Calculated properties

Zn2Ge3O8 (space group P4332) by Boltzmann equation in r2SCAN -> share of the lattice thermal conductivity that is tunnelling between modes at 300 K by the Boltzmann equation in r2SCAN 4.66 %, ratio of the best direction's lattice thermal conductivity to the worst's at 300 K by the Boltzmann equation in r2SCAN 1.00, lattice thermal conductivity in r2SCAN at 300 K in the worst direction 10.96 W/(m K), mean width of the phonons, as a share of their frequency, at 300 K by the Boltzmann equation in r2SCAN 1.44 %, mean lattice thermal conductivity at 300 K by the Boltzmann equation in r2SCAN 10.96 W/(m K)
Gd2Si2O7 (space group Pnma), (100) surface by DFT (r2SCAN) -> ionization energy 7.39 eV
oP10-FeB4 by DFT (r2SCAN) -> bulk modulus 283 GPa; vs lab value: bulk modulus = 252 GPa (orthorhombic Pnnm, 300 K, single crystal X-ray diffraction in diamond anvil cell)
SrSbO2Cl (space group Cmcm) by r2SCAN+rVV10 -> lattice thermal conductivity in its best direction at 300 K by the Boltzmann equation in r2SCAN 9.63 W/(m K)
ordered Mg0.5Hg0.5Te (space group R3m) by hybrid DFT (HSE06) -> theoretical least direct gap 1.03 eV, theoretical band gap with spin-orbit coupling 0.73 eV
tetragonal double perovskite Sr2GaSbO6 by DFT (r2SCAN) -> electronic permittivity 4.00, lowest optical vibration at Γ 35 cm⁻¹, highest vibration at Γ, with the longitudinal shift 778 cm⁻¹
BeCdSi2P4 (space group I-4) by AMSET without the carriers' screening of phonons (r2SCAN's bands fitted to HSE06's, with spin-orbit coupling) -> share of polar phonons in the pure crystal's scattering of holes at 600 K 86 %, ratio of the best axis's peak power factor with holes at 600 K by AMSET to the worst axis's at that doping 1.1, peak power factor with holes at 600 K by AMSET along the best axis 40.0 μW/(cm K²), conductivity with 10¹⁹ holes per cm³ at 600 K by AMSET 67 S/cm, mobility with 10¹⁹ holes per cm³ at 600 K by AMSET 42 cm²/(V s)
MnFeO3 (space group Ibca) by r2SCAN+U -> free path beyond which half of the heat is carried at 300 K by the Boltzmann equation in r2SCAN+U 81.7 nm, share of the heat-carrying phonons' scattering that is by four-phonon collisions at 300 K by the Boltzmann equation in r2SCAN+U 3.5 %, rise in the lattice thermal conductivity in r2SCAN+U at 300 K with one isotope of each element 0.07 %
Ra2BaO3 (space group P-3m1) by Boltzmann equation in r2SCAN -> mean width of the phonons, as a share of their frequency, in r2SCAN at 300 K 13.8 %
Nb2BN (space group Cmcm) by anisotropic Eliashberg theory in r2SCAN -> superconducting temperature by anisotropic Eliashberg theory in r2SCAN, with any correction for spin-orbit coupling 10.9 K
CdGa4Sb4S (space group R3m) by a fit to the RPA's screening (on r2SCAN's bands) -> inverse range of the screening 1.15 Å⁻¹
FeCo3Al2 (space group P4/mmm), (102) surface by DFT (r2SCAN) -> work function 4.42 eV
PbSc2S4 (space group Pnma) by DFT (r2SCAN) -> magnetic moment 0.00 μB per atom
SiS (space group Cmc21) by r2SCAN+D4 -> lattice thermal conductivity in its best direction at 300 K by the Boltzmann equation in r2SCAN 16.13 W/(m K), rise in the lattice thermal conductivity in r2SCAN with dispersion forces at 300 K with one isotope of each element 1.2 %
AgIn(SeO4)2 (space group C2/m) by DFT (r2SCAN) -> bulk modulus 40 GPa
beta-ZnP2 (space group P21/c), (110) surface by r2SCAN+rVV10 -> surface energy 0.76 J/m²
MgCd3Se4 (space group P-43m), temperature: 600, bands: hse06, carriers: holes, doping: 19 by strained cells' stresses (r2SCAN+rVV10) -> longitudinal modulus, as AMSET was given it 73 GPa
Mn3Fe (space group Immm), (100) surface by r2SCAN+rVV10 -> work function 3.91 eV
Y2PtSe (space group P63/mmc) by DFT (r2SCAN) -> magnetic moment 0.00 μB per atom
La3HgO (space group Pm-3m) by DFT (r2SCAN) -> density 8.15 g/cm³, energy above competing phases 3 meV/atom, cohesive energy 4.50 eV/atom, states at Fermi level 0.64 per eV per atom
CaAl2Sb2O7 (space group R32) by hybrid DFT (HSE06) -> theoretical band gap 4.36 eV
ordered GaSb0.5P0.5 (space group I-42d), (101) surface by r2SCAN+rVV10 -> surface energy 1.02 J/m²
Ca2Ni7 (space group R-3m) by DFT (r2SCAN) -> ratio of the second-greatest to the greatest of the three principal plasma energies 1, share of sunlight that a flat surface absorbs 37 %, transmittance of daylight through a film 200 nm thick 0.00 %, plasmonic quality −ε1/ε2 at 555 nm 0.43, reflectance at 555 nm 60 %, contrast of the reflectance between polarisations at 555 nm 7 points
CaHo2ZrN4 (space group I-4m2) by DFT (r2SCAN) (remark: 4f moments left out) -> magnetic moment 0.00 μB per atom
Mg2SiSe4 (space group Pnma) by hybrid DFT (HSE06) (remark: without LO-TO splitting) -> highest zone-center phonon 472 cm⁻¹
TaNiPt2 (space group I4/mmm) by DFT (r2SCAN) -> magnetic moment 0.00 μB per atom
Cu3HfTe4 (space group P21/m) by rev-vdW-DF2 -> volume 24.5 Å³ per atom
Ag2HgSiSeS3 (space group Cm) by r2SCANh -> electronic permittivity 6.56, lowest optical vibration at Γ 22 cm⁻¹, highest vibration at Γ, with the longitudinal shift 532 cm⁻¹
Pr2Pd3Ge5 (space group Ibam), (021) surface by DFT (r2SCAN) -> work function 4.09 eV
KY(TeO3)2 (space group Pnma) by DFT (r2SCAN) -> lattice thermal conductivity in its best direction at 300 K by the Boltzmann equation in r2SCAN 1.34 W/(m K)
CaSiO3-walstromite by hybrid DFT (HSE06) -> theoretical least direct gap 6.65 eV
RbRuF6 (space group R-3m), (11-20) surface by DFT (r2SCAN) -> surface energy 0.11 J/m²